First-principles data

AlCo$_5$IrMo (Amm2, no. 38) (-0.5% biaxial strain in the (100) plane) was studied in GAM (remark: doubtful: the average over energy may be far from the value at the Fermi level itself, and can even change the other way), where its density of states within about 0.2 eV of the Fermi level equals 1.369 states/eV per atom.
fcc elemental rhodium was studied in PBEsol, where its density of states within about 0.2 eV of the Fermi level equals 1.285 states/eV per atom, its mean Fermi velocity equals 6.220 10⁵ m/s, its shear modulus (Hill average) equals 174.1 GPa, its Young's modulus (Hill average) equals 436.8 GPa, its elastic constant C11 equals 469.9 GPa and its elastic constant C12 equals 209.6 GPa. When it is measured, the shear modulus is 149 GPa, the Young's modulus is 386.4 GPa (298 K), the C11 is 412.6 GPa (single crystal, 300 K) and the C12 is 193.5 GPa (single crystal, 300 K).